DFT results

When Rb<sub>3</sub>Sr<sub>5</sub>Ru<sub>4</sub>MoRe<sub>3</sub>O<sub>32</sub> [P-4, tetragonal] is calculated with r2SCAN, the site magnetic moment (max.) is 0.81 μB, the magnetization is 0.00 T and the magnetic energy difference ΔE = E<sub>other</sub> − E<sub>FM</sub> (lowest-energy other order) is -4 meV per magnetic atom.
When Gd<sub>3</sub>GeO<sub>5</sub>N [Cmc2<sub>1</sub>, orthorhombic] is calculated with r2SCAN, the site magnetic moment (max.) is 6.86 μB, the magnetization is 0.00 T and the magnetic energy difference ΔE = E<sub>other</sub> − E<sub>FM</sub> (lowest-energy other order) is -4 meV per magnetic atom.
When Mn<sub>2</sub>Ir<sub>3</sub>Pt<sub>2</sub> [I4/mmm, tetragonal] is calculated with r2SCAN, the site magnetic moment (max.) is 3.75 μB, the magnetization is 0.00 T, the unsigned degree of spin polarisation at E<sub>F</sub> is 0.00 % and the magnetic energy difference ΔE = E<sub>other</sub> − E<sub>FM</sub> (lowest-energy other order) is -201.8 meV per magnetic atom.
We ran r2SCAN on Gd<sub>4</sub>GaTe<sub>3</sub> [P2/c, monoclinic] (remark: the magnetic order is undecided) and found that its site magnetic moment (max.) is 7.11 μB, its magnetization is 0.01 T, its unsigned degree of spin polarisation at E<sub>F</sub> is 9 % and its magnetic energy difference ΔE = E<sub>other</sub> − E<sub>FM</sub> (lowest-energy other order) is -20 meV per magnetic atom.
When CrW<sub>2</sub>O<sub>6</sub> [P4<sub>2</sub>/mnm, tetragonal] is calculated with r2SCAN, the site magnetic moment (max.) is 2.22 μB, the magnetization is 0.00 T, the unsigned degree of spin polarisation at E<sub>F</sub> is 0.00 % and the magnetic energy difference ΔE = E<sub>other</sub> − E<sub>FM</sub> (lowest-energy other order) is -43.7 meV per magnetic atom.
We ran r2SCAN on Ca<sub>2</sub>Ru<sub>3</sub>O<sub>8</sub> [R-3m, rhombohedral] and found that its site magnetic moment (max.) is 1.18 μB, its magnetization is 0.00 T and its magnetic energy difference ΔE = E<sub>other</sub> − E<sub>FM</sub> (lowest-energy other order) is -26 meV per magnetic atom.
We ran r2SCAN on Mn<sub>32</sub>Co<sub>31</sub> [Im-3m, cubic] and found that its site magnetic moment (max.) is 3.17 μB, its magnetization is 2.04 T, its unsigned degree of spin polarisation at E<sub>F</sub> is 75 % and its magnetic energy difference ΔE = E<sub>other</sub> − E<sub>FM</sub> (lowest-energy other order) is 39 meV per magnetic atom.
When Nb2CoAl3 [Cmcm] is calculated with r2SCAN, the site magnetic moment (max.) is 1.14 μB, the magnetization is 0.00 T, the unsigned degree of spin polarisation at E<sub>F</sub> is 0.00 % and the magnetic energy difference ΔE = E<sub>other</sub> − E<sub>FM</sub> (lowest-energy other order) is -6 meV per magnetic atom.
When CoPd<sub>2</sub> [Immm, orthorhombic] is calculated with r2SCAN, the site magnetic moment (max.) is 2.28 μB, the magnetization is 0.77 T, the unsigned degree of spin polarisation at E<sub>F</sub> is 59 % and the magnetic energy difference ΔE = E<sub>other</sub> − E<sub>FM</sub> (lowest-energy other order) is 114 meV per magnetic atom.
We ran HSE06 on LiY<sub>7</sub>Cu<sub>16</sub>O<sub>32</sub> [P1, triclinic] (remark: the magnetic order is undecided) and found that its site magnetic moment (max.) is 0.71 μB, its magnetization is 0.04 T and its magnetic energy difference ΔE = E<sub>other</sub> − E<sub>FM</sub> (lowest-energy other order) is -1 meV per magnetic atom.
When YMnFeO<sub>4</sub> [P2/m, monoclinic] is calculated with r2SCAN, the site magnetic moment (max.) is 3.82 μB, the magnetization is 0.00 T and the magnetic energy difference ΔE = E<sub>other</sub> − E<sub>FM</sub> (lowest-energy other order) is -192 meV per magnetic atom.
When MnIr2 [I4/mmm] is calculated with r2SCAN, the site magnetic moment (max.) is 3.40 μB, the magnetization is 0.00 T, the unsigned degree of spin polarisation at E<sub>F</sub> is 0.00 % and the magnetic energy difference ΔE = E<sub>other</sub> − E<sub>FM</sub> (lowest-energy other order) is -207 meV per magnetic atom.
We ran r2SCANh on CdI2-type MnO<sub>2</sub> and found that its site magnetic moment (max.) is 2.63 μB and its magnetization is 1.06 T. As measured, MnO2 (P42/mnm) has an ordered moment of 2.34 μB (for Mn).
When MnPt<sub>2</sub>Zn<sub>2</sub>Al<sub>2</sub> [R-3m, rhombohedral] is calculated with r2SCAN, the site magnetic moment (max.) is 3.74 μB, the magnetization is 0.00 T, the unsigned degree of spin polarisation at E<sub>F</sub> is 0.00 % and the magnetic energy difference ΔE = E<sub>other</sub> − E<sub>FM</sub> (lowest-energy other order) is -21 meV per magnetic atom.
We ran r2SCAN on Fe5NiAl4 [R3m] and found that its site magnetic moment (max.) is 2.77 μB, its magnetization is 0.00 T and its unsigned degree of spin polarisation at E<sub>F</sub> is 0.00 %.
When SrRuO3 [Pnma] is calculated with r2SCAN, the site magnetic moment (max.) is 1.02 μB, the magnetization is 0.00 T and the magnetic energy difference ΔE = E<sub>other</sub> − E<sub>FM</sub> (lowest-energy other order) is -22 meV per magnetic atom. As measured, it has an ordered moment of 1.4 μB (for Ru, neutron powder diffraction) and a saturation magnetisation of 0.25 T (orthorhombic, 0 K).